Computed values

Calculations on WNbGe2Si2 (C2/m, #12) with LDA (remark: doubtful: it includes the strain energy of another functional's geometry) yield an energy of formation of -0.3 eV per atom.
Calculations on Hg6S5Se (C222, #21) with r2SCAN yield an energy of formation of -0.2 eV per atom.
Calculations on Sr3Bi2 (R-3c) with LDA (remark: doubtful: it includes the strain energy of another functional's geometry) yield an energy of formation of -0.8 eV per atom.
Calculations on Al2CdNi3 (P4/mmm, #123) with r2SCAN yield an energy of formation of -0.5 eV per atom.
Calculations on ZrBiLaSrO6 (R3, #146) with vdW-DF2 yield an energy of formation of -3.1 eV per atom.
With PET-OMat-S (machine-learned potential), we obtain for Al5Ag4Ni (P3m1, #156) an energy of formation of -0.1 eV per atom.
Calculations on Al3B4N6As (R3m, #160) with PET-MAD-S 1.6 (machine-learned potential) yield an energy of formation of -0.9 eV per atom.
Calculations on Al6Cu2AgCo (P3m1, #156) with r2SCAN+rVV10 yield an energy of formation of -0.2 eV per atom.
With AM05, we obtain for RhGe (Pnma) an energy of formation of -0.6 eV per atom. Experimentally, it has a formation enthalpy of -113.8 kJ/mol, or -0.5897 eV/atom (direct synthesis calorimetry).
With PBEsol, we obtain for Ti3NiS6 (R-3) an energy of formation of -1.3 eV per atom.
Calculations on BaMgBiF (P4/nmm) with PET-MAD-S 1.6 (machine-learned potential) yield an energy of formation of -2.1 eV per atom.
Calculations on CdHg5S2Te4 (P3m1) with SG4 yield an energy of formation of -0.1 eV per atom.
Calculations on tetraindium triselenide (In4Se3) (Pnnm, #58) with HSE06 yield an energy of formation of -0.5 eV per atom.
Calculations on AlW2NbC2 (P6_3/mmc, #194) with TM yield an energy of formation of -0.3 eV per atom.
With r2SCAN, we obtain for Cu4Cd2S5Se (P3m1, #156) an energy of formation of -0.4 eV per atom.
Calculations on SnHf3 (Cmcm, #63) with vdW-DF3-opt1 (remark: doubtful: it includes the strain energy of another functional's geometry) yield an energy of formation of -0.3 eV per atom.
Calculations on FeTi2Si2 (Immm) with MS0 (remark: doubtful: it includes the strain energy of another functional's geometry) yield an energy of formation of -0.5 eV per atom.
Calculations on ZnNa2SiTe4 (I-4, #82) with vdW-DF-C09 (remark: doubtful: it includes the strain energy of another functional's geometry) yield an energy of formation of -0.4 eV per atom.
Calculations on arsenic(II) sulfide (AsS) (Cmc2_1, #36) with LDA (remark: doubtful: it includes the strain energy of another functional's geometry) yield an energy of formation of 0.0 eV per atom. When AsS (realgar, P21/c) is measured, the formation enthalpy is -30.9 kJ/mol, or -0.16 eV/atom (298.15 K).
Calculations on C6H4BCl3N2Se (C2/m, #12) with rVV10 yield an energy of formation of -0.3 eV per atom.
With HSE06+D3(BJ), we obtain for C9H7As3 (P-1, #2) an energy of formation of 0.4 eV per atom.
With LDA, we obtain for NiPt2Ti (I4/mmm, #139) an energy of formation of -0.8 eV per atom.
With HSE06, we obtain for Pb2MgZnTe4 (Pmmm) (remark: doubtful: it includes the strain energy of another functional's geometry) an energy of formation of -0.4 eV per atom.
Calculations on CrTa3Zr2 (R-3m, #166) with PET-OMat-S (machine-learned potential) yield an energy of formation of 0.0 eV per atom.
With PBEsol, we obtain for TiPt2S3Se3 (R3) (remark: doubtful: it includes the strain energy of another functional's geometry) an energy of formation of -0.6 eV per atom.
With MACE-MPA-0 (machine-learned potential), we obtain for Nb2S5 (Pnma, #62) an energy of formation of -0.7 eV per atom.
With MACE-MPA-0 (machine-learned potential), we obtain for NaLaZr2O6 (Pmn21) an energy of formation of -3.3 eV per atom.
Calculations on Mn11W6C5 (C2/m, #12) with PBE yield an energy of formation of -0.1 eV per atom.
With vdW-DF2, we obtain for C20H12As4S4 (C2/c) an energy of formation of 0.0 eV per atom.
Calculations on Ba2Mn2O5 (P4/mmm) with HSE06 (remark: not the ground state; doubtful: it includes the strain energy of another functional's geometry) yield an energy of formation of -2.3 eV per atom.
Calculations on Mo3Nb2Ti (Cmmm, #65) with BEEF-vdW yield an energy of formation of -0.1 eV per atom.
With HSE06, we obtain for ZnInPTe (R3m) (remark: doubtful: it includes the strain energy of another functional's geometry) an energy of formation of -0.5 eV per atom.